First-principles data

Cs₂MoOF₅ (I4mm, tetragonal) (-3.6% biaxial strain in the (001) plane, other dimensions held) was studied in GGA-PBEsol, where its highest spin moment of any atom equals 0.503 μ_B, its E_strain equals 6.517 meV atom⁻¹ and its average in-plane stress (σxx + σyy)/2 (tensile > 0) equals -1.536 GPa.
Rb2GeF4Br2 (I4/mmm) was studied in HSE, where its theoretical energy band gap equals 5.30 eV.
Y2Hf2GeSi (P4mm) (on the lattice of Y2Ti2GeSi) was studied in GGA-PBEsol, where its near-Fermi-level density of states (DOS, window half-width ≈ 0.2 eV) equals 0.861 states/eV per atom, its polarization-averaged intraband plasma energy equals 3.303 eV, its free-carrier plasma energy in the c direction equals 2.099 eV, its bulk resistivity × MFP, directional mean equals 14.83 10⁻¹⁶ Ω m², its ab-plane ρ × λ equals 11.72 10⁻¹⁶ Ω m² and its ρ0λ along c equals 31.61 10⁻¹⁶ Ω m².
Within HSE, PbAg2SiS3Se (P1) is found to have a theoretical energy band gap of 2.11 eV.
YAu2Ge2 (I4/mmm) (at 9 GPa) was studied in r²SCAN (remark: without LO-TO splitting), where its highest-frequency Γ mode without LO–TO splitting equals 329 cm^-1.
LiRu2Si (Fm-3m) (on the lattice of LiCo2Si) was studied in r²SCAN, where its near-Fermi-level density of states (DOS, window half-width ≈ 0.2 eV) equals 0.710 states/eV per atom and its ⟨vF⟩ equals 6.766 10⁵ m/s.
Na₂MgSnSe₄ (I-4, tetragonal) (at 2 GPa) was studied in r2SCAN+D3(BJ)-ATM, where its lowest ω_opt(Γ) (< 0 if imaginary) equals 59.50 cm^-1, its ε∞ (isotropic average) equals 4.952, its n_avg (long-wavelength limit, mean over directions) equals 2.225 and its linear birefringence (e-ray index minus o-ray index) equals -0.051.
LiYSe2 (I41/amd) (on the lattice of LiYS2) was studied in GGA-PBEsol (remark: without LO-TO splitting), where its highest-frequency Γ mode without LO–TO splitting equals 258 cm^-1.
ordered Ga₀.₂₅Al₀.₇₅P₀.₇₅Sb₀.₂₅ (Pmm2, orthorhombic) was studied in r²SCAN, where its density equals 3.374 g/cc, its average distance from each atom to its closest neighbor equals 2.420 Å, its unit cell dimension a equals 3.990 Å, its cell parameter along the b axis equals 3.992 Å, its unit-cell edge length c equals 11.29 Å and its average distance from the Sb site to its 4 nearest neighbors equals 2.596 Å.
BaSrCu (I4mm) was studied in HISS, where its theoretical energy band gap equals 0.00 eV.
Sc3AlGeO8 (Cm) was studied in GGA-PBEsol (remark: without LO-TO splitting), where its highest-frequency Γ mode without LO–TO splitting equals 729 cm^-1.
Cd₆S₃Se₂Te (R3m, rhombohedral) was studied in r²SCAN (remark: without LO-TO splitting), where its highest-frequency Γ mode without LO–TO splitting equals 289 cm^-1.
In₅GaAs₂Sb₄ (C2, monoclinic) was studied in PET-OMAD-S (machine-learned potential), where its atomic volume equals 31.3 Å³ per atom.
fcc Ag (+1.5% biaxial strain in the (110) plane) was studied in SCC-DFTB (tight binding), where its theoretical energy band gap equals 0.00 eV. When unstrained Ag (Fm-3m) is measured, the band gap is 0 eV (a metal, no gap).
Within r²SCAN, VWCN (P3m1, trigonal) is found to have a near-Fermi-level density of states (DOS, window half-width ≈ 0.2 eV) of 0.182 states/eV per atom, a ⟨vF⟩ of 2.804 10⁵ m/s, a polarization-averaged intraband plasma energy of 1.935 eV, an unscreened plasma energy in the basal plane of 1.986 eV, a free-carrier plasma energy in the c direction of 1.829 eV and a bulk resistivity × MFP, directional mean of 40.67 10⁻¹⁶ Ω m².
Ta3Co2Cu (P-3m1) was studied in r²SCAN, where its density equals 14.10 g/cc, its average distance from each atom to its closest neighbor equals 2.545 Å, its unit cell dimension a equals 4.321 Å, its unit-cell edge length c equals 5.274 Å and its average first-shell bond length around the Ta site equals 2.845 Å.
Within r²SCAN, Ti2W7 (P-3m1) is found to have a near-Fermi-level density of states (DOS, window half-width ≈ 0.2 eV) of 0.724 states/eV per atom.
ZrCo2As2 (I4/mmm) (on the lattice of ZrCo2P2) was studied in HSE, where its near-Fermi-level density of states (DOS, window half-width ≈ 0.2 eV) equals 0.210 states/eV per atom, its spin polarization around the Fermi energy equals -25.91 % and its highest spin moment of any atom equals 0.842 μ_B.
CuAl2-type Ta₂Ni (-1% biaxial strain in the (100) plane) was studied in GGA-PBEsol, where its lowest ω_opt(Γ) (< 0 if imaginary) equals 79.62 cm^-1.
Mg₂Y₃Zn (P-3m1, trigonal) was studied in LDA (VWN)+SOC, where its near-Fermi-level density of states (DOS, window half-width ≈ 0.2 eV) equals 1.222 states/eV per atom.
Within GGA-PBEsol, Pb₄SnSe₅ (R-3m, rhombohedral) (remark: without LO-TO splitting) is found to have a highest-frequency Γ mode without LO–TO splitting of 153 cm^-1. As measured, Pb0.8Sn0.2Se (alloy, Fm-3m) has a highest zone-centre phonon of 49 cm⁻¹ (film, 300 K, infrared reflectance).
Within HSE12s, ordered ScSb₀.₂P₀.₈ (Immm, orthorhombic) (on the lattice of Y5SbP4) is found to have a near-Fermi-level density of states (DOS, window half-width ≈ 0.2 eV) of 0.073 states/eV per atom.
Within r²SCAN, ordered SnS₀.₂Se₀.₈ (I4/mmm, tetragonal) is found to have an atomic volume of 26.7 Å³ per atom.
Within r²SCAN, ScMn2Si2 (I4/mmm) (on the lattice of DyMn2Si2) is found to have a net magnetization of 0.96 Bohr magnetons per atom.
Within GGA-PBEsol, ordered AlP₀.₅As₀.₅ (I-42d, tetragonal) is found to have an elastic stiffness c13 of 60.21 GPa, an elastic stiffness c33 of 117.9 GPa, an elastic stiffness c44 of 55.55 GPa, a Poisson's ratio from the Hill-averaged bulk and shear moduli of 0.272, an estimated Vickers hardness (empirical correlation) of 6.451 GPa and a longitudinal wave speed cL in a polycrystal of 6.665 km/s.
Within r²SCAN, AlN (R3m, rhombohedral) is found to have a lowest ω_opt(Γ) (< 0 if imaginary) of 144.4 cm^-1, a directionally averaged lattice thermal conductivity κL at room temperature of 225.6 W m-1 K-1, an in-plane (⊥ c) lattice thermal conductivity at room temperature of 248.3 W m-1 K-1, a c-axis lattice thermal conductivity at room temperature of 180.1 W m-1 K-1 and a mean phonon thermal conductivity κph at room temperature, excluding phonon-isotope scattering of 225.8 W m-1 K-1. Measurements on AlN (P63mc) find a thermal conductivity of 285 W/(m K) (300 K). Measurements on AlN (phase not stated) find a thermal conductivity of 180 W/(m K) (ceramic, sintered with 8% Y2O3, yttrium aluminate second phase).
Within GGA-PBEsol, SnHg₂ZnS₄ (I-42m, tetragonal) is found to have an E_f of -0.32 eV/atom.
Within PBEsol+DMFT, WMoN (P4/nmm, tetragonal) is found to have a highest long-lived on-site d-electron moment in the paramagnetic (PM) phase of 0.028 μ_B, a largest equal-time local magnetic moment of any d shell of 1.708 μ_B and a quasiparticle mass renormalisation of 1.043.
Within AM05, ScPdNi4 (F-43m) is found to have an atomic volume of 12.4 Å³ per atom.
Within GGA-PBEsol, Cu₅Si (R32, rhombohedral) is found to have a basal-plane resistivity due to electron-phonon scattering at room temperature of 7.656 μΩ-cm, a 300 K lattice-scattering resistivity along c of 7.219 μΩ-cm, a λe-ph of 0.291 and an electron mean free path at room temperature of 14.48 nm.
Within PET-OMat-S (machine-learned potential), TiNi₂Si₂ (P4/mbm, tetragonal) is found to have a bulk elastic modulus of 170 GPa.
Within HSE12s, IrAgCu₃ (Cm, monoclinic) (+3.6% biaxial strain in the (001) plane) is found to have an atomic volume of 14.2 Å³ per atom.